rVV10 gives SnMn₃ (space group P6₃/mmc, #194) (at 2 GPa) a magnetic moment of 1.25 μB per atom.

M06-SX gives CdI₃ (space group C2, #5) a calculated smallest valence-to-conduction band gap at the same k-point of 3.257 eV.

SevenNet-0 (machine-learned potential) predicts that PtErO₂ (space group R-3m, #166) has a Hill-averaged shear modulus GH of 23.13 GPa, a Young's modulus E in the Hill approximation of 64.64 GPa, a C11 of 124.0 GPa, a C12 of 67.29 GPa, a C13 of 94.55 GPa and a C33 of 261.6 GPa.

MN15-L gives TiFe3Al2 (space group P4/mmm) (remark: doubtful) a density of electronic states g(E) within roughly 0.2 eV on either side of the Fermi level of 0.769 states/eV per atom and a largest local magnetic moment (spin contribution) of 2.378 Bohr magnetons.

DFT-PBEsol predicts that Rb2KAg3Sb2 (space group R-3m) has a V/N of 32.0 Å³ per atom.

DFT-r2SCAN gives CrZr₂HfC₄ (space group C2/m, #12) a magnetic moment of 0.24 μB per atom.

DFT (LDA) predicts that Ni₉Ir₂Cr (space group P4/mmm, #123) (on the lattice of CrFe2Ni9) has a magnetic moment of 0.18 μB per atom.

DFT-PBEsol predicts that IrMn₂ (space group C2/m, #12) has a V/N of 11.7 Å³ per atom.

PET-OMat-S (machine-learned potential) predicts that CsKRbP (space group P6₃mc, #186) has a C11 of 9.49 GPa, a C12 of 15.67 GPa, a C13 of 2.90 GPa, a C33 of 24.25 GPa and a C44 of 2.09 GPa.

DFT-HSE06 gives Ni₅PdPt₄ (space group P4/mmm, #123) a calculated band-gap energy of 0.00 eV.

N12 gives Ir₄La₂GeSi₃ (space group P-4m2, #115) (-1.2% biaxial strain in the (001) plane) an elastic strain energy of 4.348 meV atom⁻¹ and a mean in-plane normal stress in the tension-positive convention of -3.323 GPa.

SevenNet-0+D3(BJ) (machine-learned potential) gives Pt₅S₈Se₂ (space group P-3m1, #164) a V/N of 18.0 Å³ per atom.

PET-MAD-S 1.6 (machine-learned potential) gives Pd₂Ge (space group P6₃/mmc, #194) (remark: doubtful: the cell is unstable against strain in DFT) a C11 of 191.1 GPa, a C12 of 215.5 GPa, a C13 of 121.2 GPa, a C33 of 210.8 GPa and a C44 of 33.69 GPa.

PET-MAD-S 1.6 (machine-learned potential) gives RhSrRbF₆ (space group F-43m, #216) a formation enthalpy of -2.90 eV atom⁻¹.

AM05 predicts that AgIr₈ (space group I4/mmm, #139) has a calculated band-gap energy of 0.00 eV.

DFT (LDA) predicts that PbLi₈ (space group I4/mmm, #139) has a formation enthalpy of -0.16 eV atom⁻¹.

DFT-r2SCAN predicts that cadmium(II) selenide (CdSe) (space group R3m, #160) has a Hill-averaged shear modulus GH of 15.07 GPa, a Young's modulus E in the Hill approximation of 41.22 GPa, a C11 of 73.69 GPa, a C12 of 44.10 GPa and a C13 of 37.45 GPa. As measured, CdSe (P63mc) has a shear modulus of 15.29 GPa (polycrystal, 295 K, from pulse-echo speeds of sound) and a Young's modulus of 42 GPa.

BEEF-vdW gives Pd₉Mn₇ (space group I4/mmm, #139) (remark: not the ground state) a magnetic moment of 1.95 μB per atom.

WC predicts that sodium thiochromite (NaCrS₂) (space group P-3m1, #164) has a largest local magnetic moment (spin contribution) of 2.745 Bohr magnetons. Measurements on NaCrS2 (R-3m) find an ordered moment of 2.48 μB (for Cr, powder neutron diffraction).

DFT-HSE06 predicts that InNaCs₂ClF₅ (space group I4mm, #107) has a calculated smallest valence-to-conduction band gap at the same k-point of 5.987 eV.

DFT-PBEsol predicts that PbSrSe₂ (space group P4/mmm, #123) has a formation enthalpy of -1.31 eV atom⁻¹.

DFT-PBEsol predicts that carborundum (SiC) (space group P3m1, #156) (+2% biaxial strain in the (11-20) plane) has an out-of-plane strain normal to (11-20) of -0.579 %.

SOGGA predicts that AlGaO3 (space group C2/c) (+1.6% biaxial strain in the (001) plane) has a calculated smallest valence-to-conduction band gap at the same k-point of 2.949 eV. Experiment gives AlGaO3 (alloy, R-3c) a band gap of 6.45 eV (film, XPS energy-loss onset).

DFT-PBEsol gives ZnO (space group P3m1) (+3.6% biaxial strain in the (0001) plane, other dimensions held) a mh* (harmonic average over directions) of 0.327 m0, a 50th-percentile optical transition energy of 4.976 eV, an elastic strain energy of 28.70 meV atom⁻¹ and a mean in-plane normal stress in the tension-positive convention of 10.25 GPa. As measured, unstrained ZnO (wurtzite, P63mc) has a hole mass of 0.59 m_e (single value).